Al1 Be1 F7 Mg1 (space group Cmce) was studied in DFT-HSE06, where its calculated minimum direct energy gap equals 9.50 eV, its crystallographic density Dx equals 2.83 g/cc and its ΔE vs. competing phases equals 48 meV per atom. Within r2SCAN+rVV10, the (001) face of Bi4 Pb3 Rh3 (space group I4/mcm) is found to have an E_surf of 0.37 J/m^2. Within r2SCAN+D4, Hf1 Si1 Te1 (space group I4/mmm) is found to have a cell volume per atom of 22.8 Å3/atom. Measurements on Hf1 Si1 Te1 (P4/nmm) find a volume of 21.84 Å³/atom (diffraction). Within DFT-r2SCAN, Mn3 Mo1 N4 (space group P6₃/mmc) is found to have a net magnetic moment μ of 0.00 μ_B/atom. Hf1 Ni1 Si1 (space group Pnma) was studied in DFT-r2SCAN, where its modulus of elasticity in shear equals 115 GPa and its E-modulus equals 285 GPa. Within DFT-r2SCAN, the (101̄3) face of B8 Ca23 Hg1 O24 Sb8 (space group P6̄m2) (remark: may be polar) is found to have an E_surf of 0.89 J/m^2. Within DFT-r2SCAN, the (101̄7) face of Be1 Ni4 Ta1 (space group R3m) (non-spin-polarized) is found to have an E_surf of 2.82 J/m^2. The (0001) face of Mg3 N4 Ti4 (space group P3̄m1) was studied in DFT-r2SCAN (remark: on (0001), nearest to Mg), where its dissociative adsorption barrier of gas-phase H₂O (r2SCAN) equals 0.03 eV, its kinetic barrier to dissociation of surface-bound H₂O with the r2SCAN meta-GGA equals 0.42 eV and its r²SCAN transition state energy for dissociative chemisorption of H₂O equals 0.03 eV. Within DFT-r2SCAN, Ni3CoTe8 (space group Pmma) is found to have a cell volume per atom of 25.0 Å3/atom. Within DFT-HSE06, As1 In3 Se6 (space group P1̄) is found to have a calculated minimum direct energy gap of 1.95 eV and a bandgap calculated with spin–orbit coupling (SOC) of 1.40 eV. CoGa3O6 (space group P21/m) was studied in DFT-r2SCAN, where its crystallographic density Dx equals 5.99 g/cc, its ΔE vs. competing phases equals 31 meV per atom and its cohesion energy equals 4.89 eV per atom. The (11-20) surface of Sm6Os5Be7 (space group P63/mcm) was studied in DFT-r2SCAN, where its E_surf equals 1.20 J/m^2. Within DFT-r2SCAN, La4 O1 (space group P3m1) is found to have a maximum magnetic moment on an individual atom of 0.18 μ_B, a spontaneous magnetization of 0.01 T, a Fermi-level spin polarization magnitude of 11 % and a min(E_non-FM) − EFM of 73 meV per magnetic atom. Within DFT-r2SCAN, the (001) surface of Sc2Sn3Bi (space group I41/amd) (another cut) is found to have an E_surf of 0.62 J/m^2. Al2 B2 Li1 Mo2 (space group Cmmm) was studied in DFT-r2SCAN, where its cell volume per atom equals 12.1 Å3/atom. The (110) face of Ca1 Cu5 O12 V2 (space group C2) was studied in DFT-r2SCAN, where its E_surf equals 0.78 J/m^2. Within DFT-r2SCAN, Si5 Tc3 U2 (space group P4/mnc) (remark: the magnetic order is undecided) is found to have a net magnetic moment μ of 0.00 μ_B/atom. CrTa5S4 (space group Aem2) was studied in DFT-r2SCAN (remark: the magnetic order is undecided), where its maximum magnetic moment on an individual atom equals 1.99 μ_B, its spontaneous magnetization equals 0.07 T, its Fermi-level spin polarization magnitude equals 92 % and its min(E_non-FM) − EFM equals 6 meV per magnetic atom. Au1 B3 Hf2 (space group P3̄m1) was studied in DFT-r2SCAN, where its crystallographic density Dx equals 13.27 g/cc, its ΔE vs. competing phases equals 72 meV per atom, its cohesion energy equals 6.68 eV per atom and its D(EF) equals 0.28 per eV per atom. N9 Zr8 (space group P6₃/mmc) was studied in DFT-r2SCAN, where its cell volume per atom equals 12.3 Å3/atom. Within DFT-PBEsol, N4 Nd2 Sm1 Ta1 (space group C2/c) is found to have a cell volume per atom of 14.3 Å3/atom. Within r2SCAN+rVV10, NbIn7Sb8 (space group F-43m) is found to have a modulus of elasticity in shear of 20 GPa and an E-modulus of 53 GPa. Within DFT-r2SCAN, Be3 N2 (space group Pn3̄m) is found to have a calculated minimum direct energy gap of 3.04 eV. Measurements on Be3 N2 (Ia-3) find a band gap of 3.8 eV (film, ellipsometry). Within DFT-r2SCAN, RhVO4 (space group I41md) is found to have a crystallographic density Dx of 5.96 g/cc and a cohesion energy of 5.41 eV per atom.